DFT results

SnCaO₂Se (Amm2, No. 38), at 10 GPa by vdW-DF-cx -> atomic volume 16 Å³/atom
GaInP2 (Ima2) by PET-MAD-S 1.6 (machine-learned potential) -> atomic volume 23 Å³/atom
RuWTa₂ (P4/mmm, No. 123), -1.5% [110] uniaxial strain by PBEsol -> lowest zone-center optical phonon frequency (negative if imaginary) 95.40 cm^-1
rock-salt NbC (Fm3̄m, No. 225) by LDA -> atomic volume 11 Å³/atom [experiment: volume 11.16 Å³/atom (diffraction)]
HfSrO₃ (P4/mbm, No. 127) by MACE-MPA-0+D3(BJ) (machine-learned potential) -> total energy with respect to the Cmcm structure 9.14 meV atom⁻¹
Hf2GeSiO8 (I-4m2) by PBEsol -> atomic volume 11 Å³/atom
TiZrPb₂O₆ (P4/mmm, No. 123), at 12 GPa by r2SCAN+rVV10 -> atomic volume 13 Å³/atom
Sn2GeSi3N8 (Pm), +1.2% uniaxial strain along [001] by r2SCAN -> theoretical band gap Eg 2.3 eV
TiWO5 (I4mm) by PBE (remark: without LO-TO splitting) -> top zone-centre optical mode 999 cm^-1
AlGaN₂ (P3m1, No. 156), at 12 GPa by GW (G₀W₀@PBE) -> theoretical lowest direct bandgap 4.786 eV
columbite-type SnO₂ by PBE -> conduction-band effective mass 0.13 m_e [experiment: SnO2 (P42/mnm): electron mass 0.3 m_e (density-of-states)]
fluorite TiO₂ by RPBE -> hole conductivity effective mass (directional harmonic mean) 0.574 m_e [experiment: TiO2 (anatase, I41/amd): hole mass 0.8 m_e (298 K)]
NiO (R3̄m, No. 166), biaxially strained by +3% in the (112̄0) plane, cell otherwise fixed by PBEsol -> largest local magnetic moment (spin contribution) 1.301 Bohr magnetons, elastic strain energy 21.85 meV atom⁻¹, ⟨σ∥⟩ (tension positive) 12.79 GPa [experiment: unstrained NiO (NaCl type, rhombohedrally distorted, R-3m): ordered moment 1.8 μB (for Ni)]
In2Ga2P3As (R3m), +1.5% uniaxial strain along [0001] by PBEsol -> atomic volume 24 Å³/atom
W₄S₇Se (P3m1, No. 156) by PBE+D3(BJ) -> conduction-band effective mass 0.54 m_e
KNaNb2O6 (R3m) by HSE03 -> theoretical band gap Eg 3.6 eV